1. Ag₄TiMg (Cmmm), -1.5% uniaxial strain along [100]: MACE-MPA-0 (machine-learned potential) cell volume per atom 17.7 Å³ per atom
2. Cu₄Si (I4/m), -1% uniaxial strain along [110]: r2SCAN cell volume per atom 11.5 Å³ per atom
3. Al₆CuPt (P6̄m2): PBEsol cell volume per atom 15.6 Å³ per atom
4. Zn₃NaAgO₄ (Cm): PBEsol cell volume per atom 12.8 Å³ per atom
5. C₁₀H₄F₃NO₂S (P2₁/c): HSE06+D3(BJ) cell volume per atom 11.4 Å³ per atom; vs experiment: volume 11.35 Å³/atom (120 K, diffraction)
6. Hf₂OF₅ (Immm): WC cell volume per atom 17.0 Å³ per atom
7. GaIn₃N₃Sb (P3m1), +0.5% uniaxial strain along [0001]: rev-vdW-DF2 cell volume per atom 18.7 Å³ per atom
8. ZnCo₂Fe (Fm3̄m): HSE06 cell volume per atom 12.6 Å³ per atom
9. Sn₂La₂Ge (Cmcm): MACE-MPA-0 (machine-learned potential) cell volume per atom 29.3 Å³ per atom
10. MnCs₂F₆ (P3̄m1), -2% biaxial strain in the (0001) plane: LDA cell volume per atom 15.8 Å³ per atom
11. Al₇N₂P₂As₃ (Cm): SevenNet-0 (machine-learned potential) cell volume per atom 18.1 Å³ per atom
12. Ni₄TiZrHfAs₃P (Pm), +2% biaxial strain in the (001) plane: PBEsol cell volume per atom 15.2 Å³ per atom
13. ZnNa₂Br₄ (Cmmm): r2SCAN cell volume per atom 27.8 Å³ per atom; vs experiment: ZnNa2Br4 (Pnma): volume 29.81 Å³/atom (diffraction)
14. GaB₂N₂P (P3m1): MN15 cell volume per atom 9.6 Å³ per atom
15. Al₂PtCo₂IrMn₂ (P4̄m2): SevenNet-0 (machine-learned potential) cell volume per atom 13.3 Å³ per atom
16. BiPd₂Te₃ (P3̄m1): PBEsol cell volume per atom 24.6 Å³ per atom